Computed values

When Ba$_{2}$TiPbO$_{6}$ in No. 38 (ε$_{biax}$ = +3.6% in the (100) plane) is calculated with DFT (PBEsol), the length of lattice vector a is 7.927 Å, the lattice parameter b is 6.133 Å, the lattice constant c is 6.201 Å, the mass per unit volume is 6.894 g/cc, the average nearest-neighbor distance is 2.118 Å and the shortest Ti–X distance (X in the first shell) is 1.810 Å.
When Sc$_{4}$InN$_{5}$ in No. 166 (ε$_{biax}$ = +0.8% in the (0001) plane) is calculated with PET-MAD-S 1.6+D3(BJ) (machine-learned potential), the E$_{strain}$ is 2.155 meV/atom and the mean in-plane normal stress in the tension-positive convention is 3.729 GPa.
We ran DFT (PBE) on MnFePt$_{2}$ in No. 47 (+0.8% strain applied along the [010] axis) and found that its net magnetic moment μ is 0.00 Bohr magnetons per atom.
When Ba$_{2}$InVO$_{6}$ in No. 123 is calculated with DFT (PBEsol), the ΔH$_{f}$ is -2.47 eV atom⁻¹.
When TiAs in P63/mmc (+3% shear strain between [1-100] and [11-20]) is calculated with DFT (PBE), the computed E$_{gap}$ is 0.00 eV.
We ran DFT (PBE) on Ti7Pt15Ni6 in P-3m1 and found that its atomic volume is 14.4 Å3/atom.
When CSi$_{3}$O$_{8}$ in No. 42 is calculated with DFT (PBEsol), the electron effective mass is 0.62 m_0.
When GeSi$_{2}$N$_{4}$ in No. 6 (ε$_{biax}$ = -2.25% in the (010) plane) is calculated with GLLB-SC, the computed E$_{gap}$ is 5.70 eV.
We ran revPBE on TaNbGe$_{4}$ in No. 3 and found that its density of states within about 0.4 eV of the Fermi energy is 0.326 states/eV per atom.
When K$_{2}$CuFeH$_{6}$ in No. 123 is calculated with DFT (PBEsol), the density of states within about 0.2 eV of the Fermi energy is 0.445 states/eV per atom, the spin polarization P close to the Fermi level is -78.76 % and the largest local magnetic moment (spin contribution) is 1.778 Bohr magnetons.
We ran DFT-LDA on MgCdTe$_{2}$ in No. 123 (-0.5% strain applied along the [001] axis) and found that its lowest optical phonon frequency at Γ (imaginary shown as negative) is 28.76 cm^-1.
As measured, NbSi2 (P6222) has a density of 5.69 g/cm³ and a = 4.785, c = 6.576 Å (CrSi2 type (C40), X-ray diffraction). When hexagonal NbSi$_{2}$ is calculated with DFT (PBE), the mass per unit volume is 5.598 g/cc, the average nearest-neighbor distance is 2.589 Å, the length of lattice vector a is 4.813 Å, the lattice constant c is 6.611 Å and the ⟨d$_{NN}$⟩ (Si site, 14-fold coordination) is 2.866 Å.
We ran DFT (PBE) on Al10P8SbAs in Pm and found that its directional harmonic mean hole mass ⟨1/m$_{h}$*⟩⁻¹ is 0.317 m_0.
Experiment gives C (R-3m) a = 2.461, c = 10.064 Å (β graphite). Experiment gives C (phase not stated) a density of 3.5 g/cm³ (293 K, higher of two allotrope values). We ran rev-vdW-DF2 on 3R graphite (C) (initialized in form 2 of R$\bar{3}$m) and found that its mass per unit volume is 2.286 g/cc, its average nearest-neighbor distance is 1.424 Å, its length of lattice vector a is 2.466 Å, its lattice constant c is 9.944 Å and its shortest distance between carbon and a neighbouring atom is 1.424 Å.
We ran DFT (PBEsol) on PbFe$_{2}$SnO$_{6}$ in No. 123 (under 1.5 GPa pressure) and found that its atomic volume is 10.9 Å3/atom.
When rock salt SnTe (ε$_{biax}$ = +1% in the (001) plane) is calculated with DFT-LDA, the E$_{strain}$ is 2.665 meV/atom and the mean in-plane normal stress in the tension-positive convention is 1.386 GPa.
We ran rSCAN on antifluorite Li$_{2}$Te and found that its lowest optical phonon frequency at Γ (imaginary shown as negative) is 248.2 cm^-1.
Experiment gives AlGaO3 (alloy, R-3c) a band gap of 6.45 eV (film, XPS energy-loss onset). When AlGaO$_{3}$ in No. 148 is calculated with HSE06@PBE, the computed E$_{g}$^dir is 5.962 eV.
Experimentally, Li13Sn5 (P-3m1) at ambient pressure has a volume of 18.20 Å³/atom (diffraction). When Li13Sn5 in P-3m1 (at 9 GPa) is calculated with DFT (PBEsol), the atomic volume is 14.4 Å3/atom.
Measurements on AgInO2 (R-3m) find an optical gap of 1.9 eV (optical onset). When delafossite AgInO$_{2}$ is calculated with HSEsol, the computed E$_{gap}$ is 1.41 eV.
When Ta$_{2}$MoVC$_{4}$ in No. 166 (ε$_{biax}$ = +0.5% in the (0001) plane) is calculated with DFT (PBEsol), the density of states within about 0.2 eV of the Fermi energy is 0.364 states/eV per atom, the E$_{strain}$ is 0.924 meV/atom and the mean in-plane normal stress in the tension-positive convention is 3.124 GPa.
When Co$_{4}$FePt$_{3}$ in No. 139 is calculated with PET-OMat-S (machine-learned potential), the Hill shear modulus is 95.29 GPa, the Hill Young's modulus E$_{H}$ is 236.6 GPa, the C11 is 336.0 GPa, the C12 is 45.67 GPa, the C13 is 102.7 GPa and the C33 is 210.1 GPa.
We ran DFT (PBEsol) on Ru$_{5}$Ir in No. 187 (+2.4% strain applied along the [1$\bar{1}$00] axis) (remark: doubtful: the k-mesh, or the interpolation on it, may be too coarse) and found that its density of states within about 0.2 eV of the Fermi energy is 0.817 states/eV per atom.
As measured, InP (P63mc) has a band gap of 1.42 eV (nanostructure, 300 K, photoluminescence). When WZ InP is calculated with GW (G₀W₀@PBE), the computed E$_{gap}$ is 1.34 eV.
We ran DFT (PBE) on Cu2InGaO4 in P-3m1 (at 3 GPa) and found that its electron effective mass is 0.44 m_0.
We ran GFN1-xTB (tight binding) on Ge$_{5}$Si$_{6}$C$_{5}$ in No. 8 (under 8 GPa pressure) and found that its atomic volume is 14.8 Å3/atom.
We ran DFT (PBEsol) on Al$_{5}$As$_{4}$Sb in No. 160 (+1.6% strain applied along the [0001] axis) and found that its atomic volume is 24.4 Å3/atom.
We ran DFT (PBE) on InGaAlAs$_{3}$ in No. 156 (under uniaxial strain of +1.5% in the [11$\bar{2}$0] direction, other dimensions fixed) and found that its average nearest-neighbor distance is 2.520 Å, its shortest Al–X distance (X in the first shell) is 2.475 Å and its longest Al–neighbour distance in the first coordination sphere is 2.544 Å.
When Mn4Se3Te in Pmm2 (-1.2% uniaxial strain along [100]) is calculated with MACE-MPA-0 (machine-learned potential), the atomic volume is 20.9 Å3/atom.
We ran DFT (PBEsol) on PbZn4S5 in R3m and found that its directional harmonic mean hole mass ⟨1/m$_{h}$*⟩⁻¹ is 0.541 m_0.
When Ga$_{6}$TeS$_{2}$Se$_{3}$ in No. 150 (ε$_{biax}$ = -2.4% in the (0001) plane) is calculated with HSE06@PBE, the computed E$_{gap}$ is 2.01 eV.
We ran r2SCAN meta-GGA on MgIn$_{2}$As$_{2}$ in No. 166 and found that its ΔH$_{f}$ is -0.41 eV atom⁻¹.